Calculated properties

In the lab, Ni (Fm-3m) shows a C12 of 143.2 GPa (single crystal, 303 K, rectangular parallelepiped resonance), a C44 of 124.7 GPa (cubic, single crystal, 298 K) and an ordered moment of 0.6 μB (fcc, for Ni, 0 K, neutron diffraction). face-centered cubic Ni was studied in LDA, where its single-crystal elastic constant C12 equals 207.5 GPa, its single-crystal elastic constant C44 equals 157.5 GPa and its maximum atom-resolved spin moment equals 0.630 μ_B.
When Co (Fm-3m) is measured, the C12 is 160 GPa (298 K), the C44 is 92 GPa (298 K) and the Poisson's ratio is 0.337 (β (fcc), 298 K). When Co (P63/mmc) is measured, the longitudinal speed of sound is 5.73 km/s (polycrystal) and the transverse speed of sound is 3000 m/s. When Co (cubic close-packed (fcc), nanocrystalline, Fm-3m) is measured, the ordered moment is 1.8 μB (film, 21.6 nm, for Co, 300 K, SQUID magnetometry). Co (Fm-3m) was studied in GGA-PBE, where its single-crystal elastic constant C12 equals 173.1 GPa, its single-crystal elastic constant C44 equals 147.7 GPa, its maximum atom-resolved spin moment equals 1.736 μ_B, its Poisson's ratio (Voigt–Reuss–Hill average) equals 0.290, its longitudinal sound velocity v_l (polycrystalline) equals 6.271 km s⁻¹ and its S-wave velocity of the polycrystalline material equals 3.407 km s⁻¹.
In experiments on Fe (Im-3m), the C12 is 146.5 GPa (α, single crystal, 293 K, ultrasonic), the C44 is 116 GPa (α, 298 K), the ordered moment is 2.175 μB (α, for Fe, 300 K, spin moment), the Poisson's ratio is 0.288 (polycrystal, 300 K, Voigt-Reuss-Hill average of single-crystal data), the longitudinal speed of sound is 5950 m/s (293 K) and the transverse speed of sound is 3.24 km/s (polycrystal, 295 K). bcc Fe was studied in LDA, where its single-crystal elastic constant C12 equals 199.2 GPa, its single-crystal elastic constant C44 equals 152.5 GPa, its maximum atom-resolved spin moment equals 1.918 μ_B, its Poisson's ratio (Voigt–Reuss–Hill average) equals 0.298, its longitudinal sound velocity v_l (polycrystalline) equals 6.795 km s⁻¹ and its S-wave velocity of the polycrystalline material equals 3.648 km s⁻¹.